Simulation summary

Experimentally, TiNiGa (P-62m) has a volume of 14.08 Å³/atom (diffraction). r²SCAN gives TiNiGa (space group P-62m) a volume of 14 Å³ per atom.